DFT results

Within DFT-PBE, ordered WSi<sub>0.5</sub>Ge<sub>1.5</sub> (space group Amm2, #38) is found to have a lattice constant a of 4.688 Å, a lattice constant b of 4.689 Å, a lattice constant c of 8.183 Å, a density of 11.33 g/cm³ and a mean distance to the nearest neighbour of 2.673 Å.

NaZnHCl2 (space group Pmmm) (under 5 GPa pressure) was studied in DFT-PBE, where its lattice constant a equals 3.348 Å, its lattice constant b equals 3.449 Å, its lattice constant c equals 6.889 Å, its density equals 3.346 g/cm³, its mean distance to the nearest neighbour equals 2.259 Å and its shortest distance from Zn to its first shell of neighbours equals 1.674 Å.

ZrTi<sub>2</sub>N<sub>3</sub> (space group P-3m1, #164) (-3% biaxial strain in the (0001) plane) was studied in DFT-PBEsol, where its lattice constant a equals 2.971 Å, its lattice constant c equals 7.675 Å, its density equals 6.481 g/cm³, its mean distance to the nearest neighbour equals 2.113 Å, its shortest distance from Zr to its first shell of neighbours equals 2.234 Å and its longest distance from Zr to its first shell of neighbours equals 2.234 Å.

Within DFT-PBE, SnSiWO<sub>6</sub> (space group R3, #146) is found to have a lattice constant a of 5.479 Å, a lattice constant c of 13.85 Å, a density of 5.903 g/cm³, a mean distance to the nearest neighbour of 1.857 Å, a shortest distance from O to its first shell of neighbours of 1.803 Å and a longest distance from O to its first shell of neighbours of 1.871 Å.

Within DFT-PBEsol, Fe<sub>2</sub>CoPtNi<sub>4</sub> (space group Pmm2, #25) is found to have a lattice constant a of 3.562 Å, a lattice constant b of 3.606 Å, a lattice constant c of 7.020 Å, a density of 11.06 g/cm³, a mean distance to the nearest neighbour of 2.468 Å and a shortest distance from Pt to its first shell of neighbours of 2.535 Å.

Within DFT-PBEsol, La<sub>3</sub>Ni<sub>4</sub>Si<sub>4</sub> (space group Immm, #71) (-0.5% biaxial strain in the (001) plane) is found to have a lattice constant a of 4.051 Å, a lattice constant b of 4.124 Å, a lattice constant c of 23.50 Å, a density of 6.462 g/cm³, a mean distance to the nearest neighbour of 2.541 Å and a shortest distance from Ni to its first shell of neighbours of 2.326 Å. In the lab, La3Ni4Si4 (Immm) shows a = 4.13, b = 4.176, c = 23.578 Å (X-ray diffraction, on the paper's own axes).

In3Te2S (space group I4/mmm) was studied in DFT-r2SCAN, where its lattice constant a equals 4.315 Å, its lattice constant c equals 17.97 Å, its density equals 6.270 g/cm³, its mean distance to the nearest neighbour equals 2.866 Å, its shortest distance from Te to its first shell of neighbours equals 3.012 Å and its longest distance from Te to its first shell of neighbours equals 3.254 Å.

WPt (space group Pmma) (-1% biaxial strain in the (100) plane) was studied in DFT-r2SCAN, where its lattice constant a equals 4.517 Å, its lattice constant b equals 2.714 Å, its lattice constant c equals 4.924 Å, its density equals 20.84 g/cm³, its mean distance to the nearest neighbour equals 2.714 Å and its shortest distance from Pt to its first shell of neighbours equals 2.714 Å.

Li5NCl2 (space group R-3m) was studied in DFT-r2SCAN, where its lattice constant a equals 3.623 Å, its lattice constant c equals 28.56 Å, its density equals 1.835 g/cm³, its mean distance to the nearest neighbour equals 2.186 Å, its shortest distance from Cl to its first shell of neighbours equals 2.505 Å and its longest distance from Cl to its first shell of neighbours equals 2.560 Å.

Within DFT-PBEsol, HfGeTiSiO8 (space group I-4m2) (at 10 GPa) is found to have a lattice constant a of 6.365 Å, a lattice constant c of 6.117 Å, a density of 6.098 g/cm³ and a mean distance to the nearest neighbour of 1.754 Å.

Within DFT-PBEsol, zinc-blende Si<sub>0.5</sub>Ge<sub>0.5</sub> is found to have a lattice constant a of 5.540 Å, a density of 3.934 g/cm³ and a mean distance to the nearest neighbour of 2.399 Å.

Within DFT-PBE, PtPd (space group I4<sub>1</sub>/amd, #141) is found to have a lattice constant a of 3.969 Å, a lattice constant c of 7.822 Å, a density of 16.26 g/cm³, a mean distance to the nearest neighbour of 2.786 Å, a shortest distance from Pt to its first shell of neighbours of 2.786 Å and a longest distance from Pt to its first shell of neighbours of 2.806 Å.

ZrOS (zirconium oxysulfide) (space group P-4m2, #115) (at 5 GPa) was studied in DFT-PBEsol, where its lattice constant a equals 3.769 Å, its density equals 4.576 g/cm³, its mean distance to the nearest neighbour equals 2.200 Å, its shortest distance from Zr to its first shell of neighbours equals 2.041 Å, its longest distance from Zr to its first shell of neighbours equals 2.359 Å and its change in volume equals -11.00 %. In experiments on ZrOS (cubic, P213) at ambient pressure, the density is 4.87 g/cm³.

Eu<sub>7</sub>TaSi<sub>4</sub> (space group Pmn2<sub>1</sub>, #31) was studied in PBE+U, where its lattice constant a equals 9.811 Å, its lattice constant b equals 8.931 Å and its lattice constant c equals 7.892 Å.

pyrite-type CdSe<sub>2</sub> (space group Pa-3, #205) was studied in DFT-PBEsol, where its lattice constant a equals 6.612 Å, its density equals 6.211 g/cm³ and its mean distance to the nearest neighbour equals 2.518 Å. In the lab, it shows a = 6.615 Å (pyrite type, high-pressure phase).

HfTa5C6 (space group P-3m1) (+1.2% uniaxial strain along [0001]) was studied in DFT-PBEsol, where its lattice constant a equals 3.150 Å, its lattice constant c equals 15.66 Å, its density equals 14.26 g/cm³, its mean distance to the nearest neighbour equals 2.231 Å, its shortest distance from C to its first shell of neighbours equals 2.224 Å and its longest distance from C to its first shell of neighbours equals 2.283 Å.